Calculated properties

At the GGA-PBEsol level, rock-salt ScP shows a ν (Hill average) of 0.235, a longitudinal acoustic velocity (polycrystalline average) of 7.470 km/s, a shear sound speed (polycrystalline) of 4.395 km/s and a Debye temperature Θ$_D$ from the average sound velocity of 552.0 K.
At the GGA-PBEsol level, zinc-blende InN shows a ν (Hill average) of 0.327, a longitudinal acoustic velocity (polycrystalline average) of 5.458 km/s, a shear sound speed (polycrystalline) of 2.765 km/s and a Debye temperature Θ$_D$ from the average sound velocity of 369.9 K. Experimentally, InN (wurtzite, P63mc) has a Debye temperature of 660 K (calorimetric, calorimetry).
According to GGA-PBEsol, K [Im-3m] has a ν (Hill average) of 0.344. Measurements on it find a Poisson's ratio of 0.35 (bcc, 298 K, annealed).
According to GGA-PBEsol, hcp Mg (remark: doubtful) has a ν (Hill average) of 0.265, a longitudinal acoustic velocity (polycrystalline average) of 6.068 km/s, a shear sound speed (polycrystalline) of 3.431 km/s and a Debye temperature Θ$_D$ from the average sound velocity of 402.4 K. Experimentally, it has a Poisson's ratio of 0.29 (polycrystal, 295 K), a longitudinal speed of sound of 5790 m/s (ultrasonic), a transverse speed of sound of 3.151 km/s (hcp) and a Debye temperature of 318 K (moderate-temperature value).